DFT results

Compound; Space group; Theory; Bulk modulus K [GPa]; experiment
boron monophosphide; P6_3/mmc; DFT (LDA); 75; BP (zinc blende, F-43m): bulk modulus = 173 GPa (elastic measurements)
ZnNi2Re; Pmmm; DFT-PBE; 198; -
magnesium germanium nitride; P2_1/c; SevenNet-0 (machine-learned potential); 129; -
chalcopyrite silver gallium ditelluride; -; DFT (LDA); 54; bulk modulus = 41.2 GPa (by x-ray diffraction under pressure, on a powder)